DFT results

| Crystal | Symmetry | System | Functional | Remark | Result | measured |
|---|---|---|---|---|---|---|
| zinc-blende SiGe | - | at 2 GPa | DFT (PBEsol) | - | enthalpy relative to the wurtzite structure -11.58 meV/atom | - |
| Hf2ZrGeO8 | Pm | - | DFT (PBEsol) | - | density 8.053 g/cm³; mean distance to the nearest neighbour 1.959 Å; lattice constant a 5.403 Å; lattice constant b 3.481 Å; lattice constant c 7.257 Å; β of the conventional cell 101.4 ° | - |
| defect chalcopyrite zinc indium telluride | - | -1% biaxial strain in the (001) plane | PET-OMAD-S (machine-learned potential) | - | volume 32.3 Å³/atom | - |
| GeWO5 | Pm | at 12 GPa | AM05 | - | density of states within about 0.2 eV of the Fermi level 0.128 states/eV per atom | - |
| CaZn3O4 | R3m | -3.6% uniaxial strain along [11-20], other dimensions held | DFT (PBEsol) | - | mean distance to the nearest neighbour 1.980 Å; shortest distance from Ca to its first shell of neighbours 2.145 Å; longest distance from Ca to its first shell of neighbours 2.384 Å | - |
| Zr3N2O3 | Cmc2_1 | - | DFT (PBEsol) | - | formation energy -2.68 eV/atom | - |
| SnPSe3 | P2_1/c | -3% uniaxial strain along [100] | PET-MAD-S 1.6 (machine-learned potential) | - | volume 26.4 Å³/atom | unstrained SnPSe3 (P21/c): volume = 25.23 Å³/atom (diffraction) |
| Co2AsI | - | sheet | HSE06 hybrid DFT | - | calculated band gap 0.00 eV | - |
| ScCdInO4 | R3m | - | AM05 | - | calculated smallest direct gap 1.303 eV | - |
| FeB-type manganese monoboride | Pnma | -1% uniaxial strain along [100] | PET-OMat-S (machine-learned potential) | - | volume 8.3 Å³/atom | unstrained MnB (Pnma): volume = 8.58 Å³/atom (diffraction) |
| LiAg2AsO4 | I-42m | - | SevenNet-l3i5 (machine-learned potential) | - | shear modulus (Hill average) 10.52 GPa; Young's modulus (Hill average) 29.91 GPa; elastic constant C11 92.83 GPa; elastic constant C12 80.98 GPa; elastic constant C13 30.27 GPa; elastic constant C33 109.6 GPa | - |
| willemite-II silicon nitride | - | +2% biaxial strain in the (001) plane | DFT (PBEsol) | without LO-TO splitting | highest zone-center phonon frequency 900 cm-1 | unstrained Si3N4 (P63/m): highest zone-centre phonon = 1047 cm⁻¹ (Raman) |
| ScBa2NbO6 | P4/mmm | -0.8% biaxial strain in the (001) plane | r2SCAN meta-GGA | - | calculated smallest direct gap 1.042 eV | - |
| MnP-type NiSi | Pnma | at 15 GPa | DFT (PBE) | - | density of states within about 0.2 eV of the Fermi level 0.225 states/eV per atom | - |
| lithium hexafluoroarsenate | R-3 | +1.6% biaxial strain in the (0001) plane | PET-MAD-S 1.6 (machine-learned potential) | - | volume 11.8 Å³/atom | - |
| vanadium(V) oxide | Cmmm | on the lattice of Ta2O5 | DFT (PBE) | - | density of states within about 0.2 eV of the Fermi level 0.360 states/eV per atom | - |
| tetragonal thallium indium diselenide | - | - | DFT (PBE) | - | calculated smallest direct gap 0.695 eV | smallest direct gap = 1.36 eV (TlSe type, single crystal, forbidden direct transition fit, optical absorption) |
| Si3Ge5 | Pmm2 | +0.75% biaxial strain in the (100) plane | DFT (PBEsol) | without LO-TO splitting | highest zone-center phonon frequency 452 cm-1 | - |
| HfWO5 | Amm2 | on the lattice of TiWO5 | r2SCAN meta-GGA | - | calculated band gap 0.00 eV | - |
| Ga3PAs2 | P63mc | +1.6% biaxial strain in the (10-10) plane | GFN1-xTB (tight binding) | - | energy relative to the unstrained cell 4.454 meV/atom; mean in-plane stress, positive in tension 1.875 GPa | - |
| Li2CuW2O8 | P-1 | - | revPBE | - | largest spin moment on one atom 0.567 μB | ordered moment = 0.65 μB (for Cu, 1.5 K, neutron powder diffraction) |
| SrMnTiSe4 | Imma | - | PET-OMat-S (machine-learned potential) | - | shear modulus (Hill average) 18.55 GPa; Young's modulus (Hill average) 48.99 GPa; Poisson's ratio (Hill average) 0.321; longitudinal speed of sound in a polycrystal 3.932 km/s; transverse speed of sound in a polycrystal 2.019 km/s; elastic Debye temperature 226.1 K | - |
| Sc2Cr3Co9As7 | P-6 | - | DFT (PBE) | - | formation energy -0.36 eV/atom | - |
| Ta2CTe2 | - | 2D sheet | PET-MAD-S 1.6 (machine-learned potential) | - | mean in-plane Young's modulus of the sheet 111.2 N/m | - |